Computed values

According to DFT (PBE), NaLiSO in P3m1 has a D_calc of 1.903 g cm⁻³, a nearest-neighbor distance averaged over all atoms of 2.030 Å, a lattice constant a of 4.042 Å, a length of lattice vector c of 9.620 Å and an average Na-site bond length (first coordination sphere) of 2.821 Å.
According to DFT (PBEsol), InAl4Sb5 in R3m has a D_calc of 4.551 g cm⁻³, a nearest-neighbor distance averaged over all atoms of 2.681 Å, a lattice constant a of 4.413 Å, a length of lattice vector c of 53.99 Å and an average distance from the Sb site to its 4 nearest neighbors of 2.702 Å.
At the DFT (PBEsol) level, wurtzite LiBr in P63mc shows a D_calc of 2.945 g cm⁻³, a nearest-neighbor distance averaged over all atoms of 2.514 Å, a lattice constant a of 4.134 Å, a length of lattice vector c of 6.616 Å and an average distance from the Br site to its 4 nearest neighbors of 2.515 Å. In the lab, LiBr (Fm-3m) shows a density of 3464 kg/m³ (298 K).
At the DFT (r2SCAN) level, In3NAs2 in P3m1 shows a D_calc of 5.888 g cm⁻³, a nearest-neighbor distance averaged over all atoms of 2.406 Å, a lattice constant a of 4.054 Å, a length of lattice vector c of 10.07 Å and an average distance from the As site to its 4 nearest neighbors of 2.584 Å.
According to r2SCAN+rVV10, SnPBr in P3m1 has a D_calc of 4.731 g cm⁻³, a nearest-neighbor distance averaged over all atoms of 2.684 Å, a lattice constant a of 3.875 Å, a length of lattice vector c of 6.198 Å and an average distance from the P site to its 3 nearest neighbors of 2.522 Å.
At the DFT (PBEsol) level, Zn5S4Te in I-4m2 shows a D_calc of 4.641 g cm⁻³, a nearest-neighbor distance averaged over all atoms of 2.364 Å, a lattice constant a of 3.906 Å, a length of lattice vector c of 27.33 Å and an average distance from the Zn site to its 4 nearest neighbors of 2.387 Å.
At the DFT (PBE) level, rock-salt indium phosphide shows a D_calc of 5.693 g cm⁻³, a nearest-neighbor distance averaged over all atoms of 2.770 Å, a lattice constant a of 5.541 Å and an average distance from the P site to its 6 nearest neighbors of 2.770 Å. As measured, InP (cubic -43m, F-43m) has a density of 4787 kg/m³.
According to DFT (PBEsol), Fe2Co5Pt3 in P3m1 has a D_calc of 13.37 g cm⁻³, a nearest-neighbor distance averaged over all atoms of 2.485 Å, a lattice constant a of 2.614 Å, a length of lattice vector c of 20.81 Å and an average distance from the Pt site to its 12 nearest neighbors of 2.711 Å.
According to DFT (PBEsol), K5AgTe3 in P-62m has a D_calc of 2.974 g cm⁻³, a nearest-neighbor distance averaged over all atoms of 3.120 Å, a lattice constant a of 9.387 Å, a length of lattice vector c of 5.021 Å and an average Te-site bond length (first coordination sphere) of 2.740 Å.
At the DFT (PBE) level, LaSnRuTiO6 in F-43m shows a D_calc of 6.748 g cm⁻³, a nearest-neighbor distance averaged over all atoms of 2.126 Å, a lattice constant a of 7.909 Å and an average distance from the Ru site to its 6 nearest neighbors of 2.002 Å.
According to rev-vdW-DF2, FePdAsCl in Pmm2 has a D_calc of 5.710 g cm⁻³, a nearest-neighbor distance averaged over all atoms of 2.476 Å, a lattice constant a of 3.666 Å, a lattice constant b of 3.706 Å, a length of lattice vector c of 5.836 Å and an average distance from the Pd site to its 8 nearest neighbors of 2.577 Å.
According to DFT (PBE), SnPbGe3SiN8 in Pm has a D_calc of 5.922 g cm⁻³, a nearest-neighbor distance averaged over all atoms of 1.865 Å, a lattice constant a of 8.151 Å, a lattice constant b of 3.201 Å, a length of lattice vector c of 8.285 Å and a ∠(a, c) of the conventional cell of 117.5 °.
According to DFT (PBEsol), Zn2SSe in P-4m2 has a D_calc of 4.829 g cm⁻³ and a nearest-neighbor distance averaged over all atoms of 2.361 Å.
According to DFT (r2SCAN), pyrite-type iridium oxide has a D_calc of 12.81 g cm⁻³, a nearest-neighbor distance averaged over all atoms of 1.997 Å, a lattice constant a of 4.881 Å and an average distance from the Ir site to its 6 nearest neighbors of 1.997 Å. When IrO2 (tetragonal, P42/mnm) is measured, the density is 11.7 g/cm³ (298 K).
At the DFT (PBEsol) level, altaite (lead telluride) (+2.4% [001] uniaxial strain) shows a D_calc of 8.163 g cm⁻³, a nearest-neighbor distance averaged over all atoms of 3.215 Å, a min. Pb–1NN distance of 3.215 Å, a longest center-to-vertex distance in the Pb coordination polyhedron of 3.295 Å and a mean lateral strain ε_lat of -0.075 %. Measurements on unstrained PbTe (altaite, Fm-3m) find a density of 8.2459 g/cm³ (298 K, X-ray).
At the DFT-LDA level, CrFePt2Ni4 in Pmmm shows a D_calc of 13.12 g cm⁻³, a nearest-neighbor distance averaged over all atoms of 2.530 Å, a lattice constant a of 3.574 Å, a lattice constant b of 3.602 Å, a length of lattice vector c of 7.205 Å and an average distance from the Cr site to its 12 nearest neighbors of 2.535 Å.
According to PBE+D3(BJ), AuBiCl4 in Cmmm has a D_calc of 5.269 g cm⁻³, a nearest-neighbor distance averaged over all atoms of 2.680 Å, a lattice constant a of 8.797 Å, a lattice constant b of 9.789 Å, a length of lattice vector c of 4.009 Å and an average Cl-site bond length (first coordination sphere) of 2.692 Å.
According to DFT (PBEsol), FeScO3 in R32 has a D_calc of 4.638 g cm⁻³, a nearest-neighbor distance averaged over all atoms of 1.976 Å, a lattice constant a of 5.125 Å, a length of lattice vector c of 14.05 Å and an average distance from the Sc site to its 6 nearest neighbors of 2.109 Å.
At the DFT (PBEsol) level, molybdenum disilicide in Fm-3m shows a D_calc of 5.181 g cm⁻³, a nearest-neighbor distance averaged over all atoms of 2.511 Å, a lattice constant a of 5.799 Å and a d_min(Mo–any atom) of 2.511 Å. Experimentally, MoSi2 (tetragonal, I4/mmm) has a density of 6.24 g/cm³ (theoretical density).
According to DFT (PBEsol), CdZnTe2 in P-4m2 has a D_calc of 5.854 g cm⁻³, a nearest-neighbor distance averaged over all atoms of 2.678 Å, a lattice constant a of 4.415 Å, a length of lattice vector c of 6.302 Å and an average distance from the Te site to its 4 nearest neighbors of 2.714 Å.
At the rev-vdW-DF2 level, Pb2SiC in P-6m2 shows a D_calc of 6.828 g cm⁻³, a nearest-neighbor distance averaged over all atoms of 2.761 Å, a lattice constant a of 4.833 Å, a length of lattice vector c of 5.465 Å and an average distance from the Pb site to its 3 nearest neighbors of 2.771 Å.
According to DFT (PBEsol), wurtzite InN in P63mc has a D_calc of 6.946 g cm⁻³, a nearest-neighbor distance averaged over all atoms of 2.153 Å, a lattice constant a of 3.531 Å, a length of lattice vector c of 5.704 Å and an average distance from the In site to its 4 nearest neighbors of 2.155 Å. Experiment gives it a density of 6810 kg/m³ (wurtzite, 300 K) and a = 3.53 Å (300 K).
At the DFT (PBEsol) level, C15 MgZn2 in Fd-3m shows a D_calc of 5.392 g cm⁻³, a nearest-neighbor distance averaged over all atoms of 2.713 Å, a lattice constant a of 7.256 Å and an average distance from the Mg site to its 16 nearest neighbors of 3.042 Å. In the lab, MgZn2 (η', distorted Ni2In (B8_2) type, P21/m) shows a density of 4.34 g/cm³ (density from lattice constants, precipitate in Al-Zn-Mg alloy, electron diffraction).
At the DFT (PBEsol) level, Ta2NbN3 in Imm2 (Imm2 chemical order, 42% hetero-pairs) shows a D_calc of 12.91 g cm⁻³, a nearest-neighbor distance averaged over all atoms of 2.211 Å, a lattice constant a of 2.929 Å, a lattice constant b of 17.21 Å and a length of lattice vector c of 5.073 Å.
According to DFT (PBEsol), Al2Ga3N5 in R3m has a D_calc of 5.020 g cm⁻³, a nearest-neighbor distance averaged over all atoms of 1.916 Å, a lattice constant a of 3.147 Å, a length of lattice vector c of 38.55 Å and an average distance from the Al site to its 4 nearest neighbors of 1.910 Å.
At the PBE+D3(BJ) level, SbVS4 in P63/mmc shows a D_calc of 4.304 g cm⁻³, a nearest-neighbor distance averaged over all atoms of 2.509 Å, a lattice constant a of 3.400 Å, a length of lattice vector c of 23.19 Å and an average distance from the S site to its 3 nearest neighbors of 2.509 Å.
At the rev-vdW-DF2 level, CdMg5S6 in Cmm2 shows a D_calc of 2.898 g cm⁻³, a nearest-neighbor distance averaged over all atoms of 2.589 Å, a lattice constant a of 6.709 Å, a lattice constant b of 19.69 Å, a length of lattice vector c of 3.698 Å and an average distance from the Mg site to its 4 nearest neighbors of 2.636 Å.
According to DFT (PBE), Hf4VCN4 in R3m has a D_calc of 12.25 g cm⁻³, a nearest-neighbor distance averaged over all atoms of 2.227 Å, a lattice constant a of 3.191 Å, a length of lattice vector c of 38.41 Å and an average distance from the V site to its 6 nearest neighbors of 2.171 Å.
At the DFT (PBE) level, CsCl-type AlRu shows a D_calc of 7.823 g cm⁻³, a nearest-neighbor distance averaged over all atoms of 2.604 Å, a lattice constant a of 3.007 Å and an average distance from the Al site to its 8 nearest neighbors of 2.604 Å. Experimentally, it has a density of 7.95 g/cm³ (B2) and a = 2.992 Å (diffraction).
According to DFT (r2SCAN), Zn2Cd3Sn3O8 in C2 has a D_calc of 6.592 g cm⁻³, a nearest-neighbor distance averaged over all atoms of 2.046 Å, a lattice constant a of 7.095 Å, a lattice constant b of 8.491 Å, a length of lattice vector c of 7.963 Å and a ∠(a, c) of the conventional cell of 90.14 °.
According to DFT (PBE), KScTi2O6 in P4/mmm has a D_calc of 3.960 g cm⁻³, a nearest-neighbor distance averaged over all atoms of 2.075 Å, a lattice constant a of 3.880 Å, a length of lattice vector c of 7.683 Å and an average distance from the Ti site to its 6 nearest neighbors of 1.946 Å.
According to DFT (PBEsol), NaGe3 in Pm-3m has a D_calc of 5.292 g cm⁻³, a nearest-neighbor distance averaged over all atoms of 2.990 Å, a lattice constant a of 4.228 Å and an average distance from the Ge site to its 12 nearest neighbors of 2.990 Å.